half-Heusler TiPtGe (F-43m) | DFT (PBE) | cell volume per atom 18.0 Å³ per atom
PtPdGeSi (Pm), +2.4% [100] uniaxial strain | DFT (r2SCAN) | a-axis lattice constant 5.809 angstrom | cell parameter along the b axis 3.558 angstrom | c-axis lattice parameter 6.101 angstrom | mass per unit volume 10.60 g cm⁻³ | ⟨d_NN⟩ 2.455 angstrom | smallest first-neighbour distance of germanium 2.506 angstrom
ordered In0.375Al0.625Sb (Cm) | DFT (r2SCAN) | m_h* (harmonic average over directions) 0.158 mₑ
L10 PdFe (P4/mmm) | DFT (PBEsol) | bare c-axis plasma frequency ω_p,c 6.330 eV | directionally averaged resistivity–mean free path product 7.989 10⁻¹⁶ Ω m² | bulk resistivity × MFP, basal plane 7.498 10⁻¹⁶ Ω m² | ρλ along the c-axis 9.190 10⁻¹⁶ Ω m²
MgCdSSe (P3m1) | DFT (PBE) | lowest zone-center optical phonon frequency (negative if imaginary) 58.29 cm⁻¹
NiAu2O4 (I4_1/a) | revPBE | theoretical energy band gap 0.00 eV
PdAuSb8 (C222) | DFT (PBE) (remark: doubtful) | electronic density of states near the Fermi level (within about 0.2 eV) 0.531 states/eV per atom
fluorite-type lanthanum dihydride | DFT (PBEsol) | electronic density of states near the Fermi level (within about 0.2 eV) 0.314 states/eV per atom | avg. Fermi velocity v_F 5.124 10⁵ m/s | VRH shear modulus G 33.30 GPa | Hill Young's modulus E_H 85.70 GPa | second-order elastic constant C11 92.88 GPa | second-order elastic constant C12 54.11 GPa
InGa2BN4 (P3m1), at 4 GPa | LAK | theoretical minimum vertical band gap 1.583 eV
Bi4PO4Cl (C2/m), (001) biaxial strain, ε = -3% | HSE06@PBE | theoretical energy band gap 0.82 eV
MnTi2O4 (Imm2) | PET-OMat-S (machine-learned potential) | cell volume per atom 11.6 Å³ per atom
rubidium hexafluoronickelate(IV) (Fm-3m), (001) in-plane biaxial strain of +3%, no out-of-plane cell relaxation | hybrid DFT (HSE06) | theoretical minimum vertical band gap 4.395 eV
Li2BiNbO6 (Amm2), +3% [010] uniaxial strain | DFT (PBE) | cell volume per atom 15.6 Å³ per atom
BaSrCaMgSi2O8 (P3m1), +3% [0001] uniaxial strain | DFT (PBE) | a-axis lattice constant 5.498 angstrom | c-axis lattice parameter 7.188 angstrom | mass per unit volume 4.179 g cm⁻³ | ⟨d_NN⟩ 1.868 angstrom | smallest first-neighbour distance of silicon 1.622 angstrom | maximum distance from Si to its first-shell neighbors 1.658 angstrom
TiNbCu3 (I4mm), +1.5% shear strain between [110] and [001] | DFT (PBEsol) | ⟨d_NN⟩ 2.538 angstrom | smallest first-neighbour distance of copper 2.478 angstrom | maximum distance from Cu to its first-shell neighbors 3.233 angstrom
Co2FeAl (Fm-3m), +0.5% [001] uniaxial strain | vdW-DF-cx | avg. Fermi velocity v_F 5.982 10⁵ m/s | maximum spin magnetic moment on a single atom 2.781 μ_B; vs observed: CoFe0.5Al0.5 (Pm-3m): ordered moment = 2.68 μB (film, 10 nm, for Fe, 300 K, XMCD sum rules)